Simulation summary

PET-OMat-S (machine-learned potential) run on PbGe15 (P3m1) finished: isotropic shear modulus μ (Hill approximation) = 33.86 GPa, isotropic Young's modulus in the Voigt–Reuss–Hill (VRH) scheme = 82.94 GPa, C11 = 96.80 GPa, C12 = 28.55 GPa, C13 = 22.57 GPa, C33 = 111.4 GPa
SevenNet-l3i5 (machine-learned potential) run on CdCuO2 (P4/mmm) finished: minimum optical phonon frequency ω_min at the Γ point (imaginary modes negative) = -113.1 cm-1
DFT-PBE run on Fe14CoNi (Cmmm), -0.5% biaxial strain in the (001) plane finished: net spin moment = 2.29 μ_B/atom
PET-OMat-S (machine-learned potential) run on PbCdSeTe (R3m), +1.6% uniaxial strain along [0001] finished: volume per atom = 29.5 Å³/atom
DFT-PBEsol run on Ge2SiN4 (R3m, #160), biaxial ε∥ = +1.5%, (11-20) plane finished: volume per atom = 9.6 Å³/atom
DFT (LDA) run on GeSc2Se2Te2 (I-4m2) (remark: doubtful: the gap is so narrow that the bands may be crossed or inverted) finished: calculated band-gap energy = 0.14 eV
rigid-ion Morse (force field) run on Ba2TiSnO6 (P4/mmm, #123) finished: bulk modulus K = 158 GPa
DFT-PBE run on Li2CoTiO4 (P1, #1), ordered P1 structure (remark: not the ground state; doubtful) finished: calculated band-gap energy = 0.15 eV
DFT-PBE run on Ti2V2Si3Ge (Pm, #6), +2.4% [100] uniaxial strain finished: volume per atom = 14.6 Å³/atom
DFT-r2SCAN run on Li5F3Cl2 (R-3m, #166) finished: direction-averaged hole mass mh (harmonic mean) = 0.876 m0
GFN1-xTB (tight binding) run on ordered Sn0.5Ge0.4Si0.1 (Cm, #8) finished: elastic Debye temperature θD = 227.6 K
DFT (LDA) run on PbO (lead(II) oxide) (Pmn2_1, #31), biaxial ε∥ = -0.75%, (010) plane (remark: doubtful) finished: strain energy = 1.042 meV per atom, mean in-plane stress σ∥ (positive = tensile) = -1.325 GPa
SevenNet-l3i5 (machine-learned potential) run on c-boron nitride, at 6 gigapascals finished: volume per atom = 5.8 Å³/atom [measured: BN (F-43m) at ambient pressure: volume 5.91 Å³/atom (diffraction)]
SevenNet-0 (machine-learned potential) run on Ba3CdTa2O9 (barium cadmium tantalate) (P-3m1, #164), biaxial ε∥ = +1.5%, (0001) plane finished: volume per atom = 15.3 Å³/atom
DFT-PBEsol run on HfNbV2O8 (C2/m, #12), treated as non-magnetic (remark: doubtful) finished: density of electronic states g(E) within roughly 0.4 eV on either side of the Fermi level = 0.829 states/eV per atom
DFT-r2SCAN run on NaNbN2 (R-3m, #166) finished: volume per atom = 11.9 Å³/atom